Computed values

At the r2SCAN+rVV10 level, La6CoI10 [P-1] shows an average volume per atom of 41.0 A^3/atom.

According to r²SCAN, Au₂InSn₂ [P2₁/m] has an average volume per atom of 23.6 A^3/atom.

According to r2SCAN+rVV10, Rb2NaNpSe4 [P2/m] has an average volume per atom of 30.6 A^3/atom.

According to r²SCAN, TaPt₅ [C2/m] has an average volume per atom of 15.5 A^3/atom.

According to r²SCAN, Sr₃Cu₃(PO₄)₄ [P2₁/c] has an average volume per atom of 13.2 A^3/atom.

According to r²SCAN, TmCd₂ [P6/mmm] has an average volume per atom of 23.4 A^3/atom. When TmCd2 (P-3m1) is measured, the volume is 23.46 Å³/atom (diffraction).

At the r2SCAN+rVV10 level, K₂TcI₆ [P2₁/c] shows an average volume per atom of 38.2 A^3/atom. When it is measured, the volume is 38.60 Å³/atom (diffraction).

According to r²SCAN, CaNi₂Ga₃ [Cmcm] has an average volume per atom of 16.1 A^3/atom.

According to r2SCAN+rVV10, C8H16F4O2Te [P-1] has an average volume per atom of 8.8 A^3/atom.

According to r2SCAN+rVV10, Ba₄CuZn₄ [P4₂/nmc] has an average volume per atom of 31.6 A^3/atom.

At the r²SCAN level, Zr₂Ga₃Al₃ [Pmmm] shows an average volume per atom of 17.0 A^3/atom.

At the r2SCAN+rVV10 level, TlBS₂ [R-3c] shows an average volume per atom of 24.0 A^3/atom. As measured, TlBS2 (R-3m) has a volume of 20.49 Å³/atom (diffraction).

At the r²SCAN level, YRhPO [P4/nmm] shows an average volume per atom of 15.6 A^3/atom.

According to r²SCAN, Sr₂MgAu₂ [C2/m] has an average volume per atom of 28.2 A^3/atom.

According to r²SCAN, LaRhPdSn [P-3m1] has an average volume per atom of 21.7 A^3/atom.

At the r²SCAN level, β-CdP₂O₆ shows an average volume per atom of 13.0 A^3/atom. Experimentally, CdP2O6 (C2/c) has a volume of 13.41 Å³/atom (296 K, diffraction).